At the DFT (r2SCAN) level, the (100) facet of Y-Ni-Al compound YNi2Al2 (#139) (8.1 Å thin film) shows an electron work function of 4.1 eV.
According to DFT (PBEsol), a neutral vacant Si site in gadolinium aluminum silicide GdAl2Si2 (#164) (calculated in a cell of 30 atoms) has an average outward relaxation of the first-neighbor shell around the defect of -0.184 Å and a maximum host-atom displacement Δr_max of 0.194 Å.
At the DFT (PBEsol) level, YGeS(101) surface (#129) (13.7 Å thin film) shows a surface energy σ of 0.9 J/m^2.
According to DFT (r2SCAN), TiNbCN(110) surface (#109) (7.7 Å thin film) has an average nearest-neighbor distance of 2.060 Å, a z_max − z_min of the slab's atomic positions of 6.234 Å and a closest atom–atom distance of 2.004 Å.
According to DFT (r2SCAN), a neutral vacant Ta site in Zr-Ta-Al compound ZrTa2Al4 (#139) (supercell size: 28 atoms, reference: pure elements) has an E_form of 2.7 eV.
According to PET-OMat-S (machine-learned potential), the Co-Al compound CoAl3 (#136) has an average volume per atom of 15 A^3/atom.
At the HSE03 level, the (110) surface of BaSrIn (F-43m) (11.5 Å film) shows an electron work function of 2.7 eV.
At the r2SCAN+D3(BJ) level, a neutral vacant S site (next to 2 Mo and 1 V) in vanadium molybdenum tantalum sulfide VMo2TaS8 (#25) (supercell size: 24 atoms, reference: pure elements) shows an E_form of 3.1 eV.
According to BEEF-vdW, Sc substituting for Ta in TaNi5 (Cmmm) (1 in 6) has a N(E) within ~0.4 eV of E_F of 0.945 states/eV per atom.
According to DFT (r2SCAN), the strontium rhenium oxide SrReO3 (#12) has a unit-cell parameter a of 12.71 Å, a b of 5.759 Å, a cell length c of 4.300 Å, a theoretical density of 6.984 g cm⁻³, an average nearest-neighbor distance of 2.019 Å and a lattice angle β of the conventional cell of 103.4 deg.
According to r2SCAN+rVV10, a F dopant on an O site (4-fold site) in iron copper oxide FeCu3O6 (#65) (1/18 substitution) (remark: not the ground state; doubtful: the cell isn't fully relaxed) has a substitution energy of -2.3 eV.
At the hybrid DFT (HSE06) level, a Bi dopant on a Mg site in magnesium vanadium oxide MgV2O4 (#141) (1/4 substitution) (remark: not the ground state; doubtful: it includes the strain energy of another functional's geometry) shows a substitution energy of 6.0 eV.
According to PBEsol+DMFT, the (110) facet of Cr-Al compound Cr5Al (#123) (6.1 Å thin film) has a largest long-lived d-shell local moment in the paramagnetic state of 4.071 Bohr magnetons and a largest unscreened (instantaneous) d-shell local moment of 4.212 Bohr magnetons.
According to DFT (r2SCAN), a S dopant on a P site (next to 4 Al) in In3Al3N4P2 (#1) (1/4 substitution) has a unit-cell parameter a of 3.487 Å, a b of 5.860 Å, a cell length c of 9.522 Å, an average distance from the dopant site to its 4 nearest neighbors of 2.436 Å and an atomic volume change ΔΩ/Ω_0 of 0.684 %.
At the hybrid DFT (HSE06) level, β-magnesium orthosilicate shows a formation energy from the elements of -2.9 eV atom⁻¹. Experimentally, it has a formation enthalpy of -2147 kJ/mol (powder, 298 K, drop-solution calorimetry).
According to TM, the (010) facet of niobium tungsten palladium silicide NbWPd2Si2 (#11) (5.5 Å thin film) has a N(E) within ~0.2 eV of E_F of 0.761 states/eV per atom.
At the DFT (PBEsol) level, Ti2Al3 (I4/mmm) shows a formation energy from the elements of -0.1 eV atom⁻¹.
At the B3LYP level, chalcopyrite magnesium silicon phosphide shows a computed E_gap of 2.8 eV. As measured, MgSiP2 (I-42d) has a band gap of 2.03 eV (chalcopyrite, 298 K, pseudodirect, E perpendicular to c, photoconductivity).
According to DFT (PBEsol), a S dopant on a P site (9-fold site) in calcium nickel phosphide Ca2Ni12P7 (#174) (1/14 substitution) (remark: doubtful: the average over energy may be far from the value at the Fermi level itself, and can even change the other way) has a N(E) within ~0.4 eV of E_F of 0.550 states/eV per atom.
According to optPBE-vdW, Ag2HgGeS2Se2(110) surface (#42) (11.5 Å thin film) has a valence band maximum below the vacuum level of 6.1 eV.
According to DFT (r2SCAN), a slab model of the (11-20) surface of tantalum titanium carbide Ta3TiC4 (thickness ≈ 8 Å, indexed as {110} in the underlying cubic cell) has a N(E) within ~0.2 eV of E_F of 0.318 states/eV per atom.
According to hybrid DFT (HSE06), a neutral vacant In site in Mg-Ag-In compound Mg4Ag3In (#123) (calculated in a cell of 64 atoms) has a N(E) within ~0.4 eV of E_F of 0.230 states/eV per atom.
According to DFT (PBEsol), the (010) facet of La-Pd-Au compound La3Pd2Au3 (#63) (10.5 Å thin film) has a computed E_gap of 0.0 eV.
At the hybrid DFT (HSE06) level, a neutral vacant S site (site 3 of 4) in bismuth sulfide Bi5S7 (#12) (calculated in a cell of 36 atoms) shows a N(E) within ~0.4 eV of E_F of 0.171 states/eV per atom.